First-principles data

YAuSe2 [R-3m, #166] / DFT-PBEsol / static dielectric constant: 11.3
Mo2WSe6 [Cm, #8] / rVV10 / computed band gap: 0.86 eV
Sc4IrPd3 [P4/mmm] / MACE-MPA-0 (machine-learned potential) / lowest optical phonon at the zone centre (negative if imaginary): 54.47 cm⁻¹
Pd4TeSe7 [P3m1] / DFT-HSE06 / density of states within about 0.4 eV of the Fermi level: 0.298 states/eV per atom / highest zone-centre vibration of the computed cell: 236.5 cm⁻¹ / energy of mixing from PdTe2 and PdSe2 in the P-3m1 structure: 4.426 meV/atom
MgRh5 [R32, #155], at p = 12 GPa / DFT-HSE06 / computed band gap: 0.00 eV
Ca2InO3Cl [P4/nmm, #129] / LC-ωPBE / computed band gap: 9.04 eV
Ba3SrAsSbBr2 [Pm, #6] / DFT-PBEsol / shear modulus (Hill average): 14.42 GPa / Young's modulus (Hill average): 36.39 GPa / highest zone-centre vibration of the computed cell: 138.3 cm⁻¹ / energy of mixing from Sr4AsSbBr2 and Ba4AsSbBr2 in the P2/m structure: 6.709 meV/atom / Poisson's ratio (Hill average): 0.261 / longitudinal speed of sound in a polycrystal: 3.074 km/s
RbNa2P [Fm-3m, #225] / DFT-PBEsol (remark: doubtful: two programs disagree under PBEsol) / static dielectric constant: 21.8
V3Au2 [I4/mmm, #139] / DFT-PBEsol (remark: without LO-TO splitting) / highest zone-center phonon: 319 cm⁻¹
MgZnSi2Sb2P2 [C2, #5] / DFT-PBEsol / formation energy: -0.11 eV per atom
zinc-blende MgSe [F-43m, #216] / r²SCAN-L / volume: 25.9 Å³ per atom
Mg2GeO4 [I-42m, #121] / AM05 / electron effective mass: 0.38 electron masses
YMn2Ga2C [P4/mmm], -3% uniaxial strain along [100], other dimensions held / HISS / magnetic moment: 1.01 μB per atom
ZrSnTe [P4/nmm, #129] / PET-OMAD-S (machine-learned potential) / volume: 23.6 Å³ per atom
CsRbS [P42/mmc] / GW (G₀W₀@HSE06) / computed band gap: 3.52 eV
Cd6SeS3Te2 [C2, #5], shear strain of +1.2% between the [100] and [010] directions / PET-OMAD-S+D3(BJ) (machine-learned potential) (remark: without LO-TO splitting) / highest zone-center phonon: 284 cm⁻¹
V5Pd [Cmmm, #65], at p = 1.5 GPa / DFT-HSE06 / volume: 13.2 Å³ per atom
Ba2ZrPbO6 [I4/m, #87] / DFT-PBEsol / formation energy: -2.63 eV per atom
GaPOS3 [P1, #1] / DFT-r2SCAN / lattice constant a: 5.265 Å / lattice constant b: 5.624 Å / lattice constant c: 5.679 Å / density: 2.794 g/cm³ / mean distance to the nearest neighbour: 1.855 Å / mean distance from S to its 2 nearest neighbours: 2.162 Å
In2Al2NP3 [Pmm2, #25], uniaxial [010] strain of +1.5% / HISS / computed band gap: 1.18 eV
ZrNi5 [Cmmm, #65] / SCAN (remark: doubtful: it includes the strain energy of another functional's geometry) / formation energy: -0.22 eV per atom; vs observed: ZrNi5 (F-43m): formation enthalpy -210 kJ/mol
CdZn3Te4 [P-43m, #215] / rev-vdW-DF2 / formation energy: -0.41 eV per atom
TiTa2Nb3 [P4/mmm], +1.5% uniaxial strain along [110] / DFT-PBEsol (remark: without LO-TO splitting) / highest zone-center phonon: 210 cm⁻¹
LaWN3 [Pmc2_1, #26] / DFT-PBEsol (remark: doubtful: the gap is so narrow that the bands may be crossed or inverted) / computed band gap: 0.13 eV; vs observed: LaWN3 (R3c): band gap 1.2 eV (powder)
γ′-TiCo3 / PET-OMat-S (machine-learned potential) / volume: 11.4 Å³ per atom; vs observed: volume 11.80 Å³/atom (diffraction)
Au2AgInSb [P3m1, #156] / DFT-HSE06 (remark: doubtful: it relaxed to a cell whose proportions differ from the given one's by over 8%) / volume: 22.6 Å³ per atom
Tl2Ga3P3S3 [Pm, #6] / DFT-PBEsol (remark: doubtful) / static dielectric constant: 15.8
MoPd3 [Pmm2, #25] / DFT-PBEsol (remark: without LO-TO splitting) / highest zone-center phonon: 229 cm⁻¹
purple plague (AuAl2) [Fm-3m] / r²SCAN-L / density of states within about 0.2 eV of the Fermi level: 0.309 states/eV per atom / mean Fermi velocity: 10.76 10⁵ m/s
SrHfCoAs2 [I-4m2, #119] / DFT-r2SCAN (remark: without LO-TO splitting) / highest zone-center phonon: 234 cm⁻¹
BaMgN12 [F222, #22] / MACE-MPA-0+D3(BJ) (machine-learned potential) / highest zone-centre vibration of the computed cell: 2197 cm⁻¹
KRbLaYTe4 [P2/m, #10], under biaxial strain of -0.8% in the (001) plane / DFT-r2SCAN / volume: 38.3 Å³ per atom